First-principles data

formula & symmetry & system & functional & computed direct gap E$_g$,dir [eV] & experiment \\
\hline
cubic ordered Sn$_{0.375}$Si$_{0.625}$ & P$\bar{4}$3m, no. 215 & - & GW (G0W0@PBE) & 0.932 & - \\
C40 CrSi$_2$ & - & +2.4% uniaxial strain along [0001], other dimensions held & GW (G0W0@PBE) & 0.740 & unstrained CrSi2 (P6222): smallest direct gap 0.67 eV (optical absorption) \\
WMoO6 & P4mm & - & GGA-PBE & 0.198 & - \\
trigonal ordered Ga$_{0.5}$In$_{0.5}$N & P3m1, no. 156 & - & GW (G0W0@PBE) & 0.954 & Ga0.5In0.5N (alloy, wurtzite, P63mc): band gap 1.75 eV (film, 295 K, optical absorption) \\
monoclinic AsGaAl$_2$N$_4$ & Pm, no. 6 & - & HSE06@PBE & 2.084 & - \\
rhombohedral InGaO$_3$ & R$\bar{3}$, no. 148 & - & PBE0@PBE & 3.874 & InGaO3 (β-Ga2O3 type, C2/m): band gap 3.3 eV (approximate) \\
orthorhombic KLaTi$_2$O$_6$ & Pmm2, no. 25 & - & vdW-DF-cx & 2.128 & - \\
trigonal ScGa$_2$Al$_3$N$_6$ & P3m1, no. 156 & - & WC & 2.760 & - \\
trigonal AlB$_2$PAs$_2$ & P3m1, no. 156 & - & GW (G0W0@PBE) & 2.447 & - \\
SnSi4C5 & P3m1 & - & HSE06@PBE & 3.487 & - \\
monoclinic ordered Sn$_{0.75}$Ge$_{0.25}$O$_2$ & C2/m, no. 12 & -0.8% uniaxial strain along [010] & PBE0@PBE & 3.487 & - \\
tetragonal ordered Ba$_{0.5}$Sr$_{0.5}$HfO$_3$ & P4/mmm, no. 123 & +1.6% biaxial strain in the (110) plane & PBE0@PBE & 6.290 & - \\
orthorhombic ordered PbZr$_{0.5}$Ti$_{0.5}$O$_3$ & Pmm2, no. 25 & +1% biaxial strain in the (001) plane, other dimensions held & SCAN & 2.757 & - \\
tetragonal ordered LiTa$_{0.5}$Nb$_{0.5}$O$_3$ & P4/m, no. 83 & - & r²SCAN & 2.746 & - \\
monoclinic PtHgSe$_2$ & C2/m, no. 12 & - & GLLB-SC & 2.090 & - \\
trigonal Ga$_4$Al$_2$P$_3$As$_3$ & P3m1, no. 156 & - & GGA-PBE & 0.812 & - \\